First-principles data

Nb$_{2}$WHfN$_{4}$ [P2/m] by PET-OMat-S (machine-learned potential) => ΔH$_{f}$ -0.88 eV per atom
CrWO$_{6}$ [Cmmm] by DFT (PBEsol) => ΔH$_{f}$ -1.74 eV per atom
Al$_{2}$BiLaO$_{6}$ [R32] by DFT (PBE) => ΔH$_{f}$ -2.81 eV per atom
YAlO3 [R-3c] by revPBE (remark: doubtful: it includes the strain energy of another functional's geometry) => ΔH$_{f}$ -3.27 eV per atom; vs expt.: YAlO3 (perovskite, Pnma): formation enthalpy -3.7589 eV/atom (298 K)
AlNbHfY [Pmm2] by PET-OMat-S (machine-learned potential) => ΔH$_{f}$ 0.01 eV per atom
ZnFeTe$_{2}$ [R3m] by MACE-MPA-0 (machine-learned potential) (remark: not the ground state) => ΔH$_{f}$ -0.10 eV per atom
Al$_{2}$In$_{3}$BAs$_{6}$ [Cm] by AM05 => ΔH$_{f}$ -0.13 eV per atom
SnPI [Cm] by DFT (PBEsol) => ΔH$_{f}$ -0.08 eV per atom
CoGe$_{2}$ (cobalt digermanide) [Cmce] by RPBE => ΔH$_{f}$ -0.11 eV per atom
Au$_{4}$LaCsO$_{8}$ [I$\bar{4}$] by DFT (PBEsol) => ΔH$_{f}$ -1.05 eV per atom
WNb$_{3}$O$_{8}$ [C2/m] by DFT (PBEsol) => ΔH$_{f}$ -2.47 eV per atom
MoTa$_{4}$C$_{5}$ [R$\bar{3}$m] by r2SCAN+rVV10 (remark: doubtful: it includes the strain energy of another functional's geometry) => ΔH$_{f}$ -0.56 eV per atom
AlBNSb [P$\bar{6}$m2] by DFT-LDA => ΔH$_{f}$ 0.19 eV per atom
Ni$_{3}$PtGeSi$_{3}$ [Pm] by SevenNet-0 (machine-learned potential) => ΔH$_{f}$ -0.49 eV per atom
CrNa$_{2}$KO$_{3}$ [P4$_{2}$/mnm] by PBE+U => ΔH$_{f}$ -1.68 eV per atom
TiRuNiSi2 [I-4m2] by DFT (PBE) => ΔH$_{f}$ -0.58 eV per atom
wurtzite HgS [P63mc], started as wurtzite by DFT (PBEsol) => ΔH$_{f}$ -0.17 eV per atom; vs expt.: HgS (red, P3121): formation enthalpy -13.9 kcal/mol, or -0.3014 eV/atom (298 K)
Ti$_{2}$TaZrSi$_{4}$ [Pmmm] by DFT (PBEsol) => ΔH$_{f}$ -0.52 eV per atom
GeScBiTe$_{4}$ [Cccm] by DFT (PBEsol) => ΔH$_{f}$ -0.42 eV per atom
LaSrBi [Imm2] by PET-MAD-S 1.6 (machine-learned potential) => ΔH$_{f}$ -0.84 eV per atom
Zr2TiS6 [C2/m] by DFT-LDA => ΔH$_{f}$ -1.79 eV per atom
ZrY$_{2}$O$_{5}$ [Cmcm] by DFT (PBEsol) (remark: doubtful: it includes the strain energy of another functional's geometry) => ΔH$_{f}$ -3.61 eV per atom
Sn$_{4}$Ga [Ccce] by PET-MAD-S 1.6 (machine-learned potential) (remark: doubtful: it relaxed to a cell whose proportions differ from the given one's by over 8%) => ΔH$_{f}$ 0.20 eV per atom
rock-salt lutetium monosulfide by PBE+D3 => ΔH$_{f}$ -2.02 eV per atom; vs expt.: formation enthalpy -416.6 kJ/mol (powder, 298 K, Knudsen effusion mass spectrometry with Gibbs-Duhem integration)